Within vdW-DF-cx, monoclinic SnCdNa2S4 (C2, #5) (remark: it relaxed far from the starting structure) is found to have an a-axis length of 8.469 angstrom, a b lattice parameter of 8.445 angstrom, a length of lattice vector c of 6.709 angstrom and a β of 128.79 deg.
malayaite (SnCaSiO5) was studied in r2SCANh, where its a-axis length equals 6.681 angstrom, its b lattice parameter equals 8.879 angstrom, its length of lattice vector c equals 7.159 angstrom and its β equals 113.50 deg. Experiment gives SnCaSiO5 (C2/c) a = 6.668 Å (X-ray diffraction, on the paper's own axes).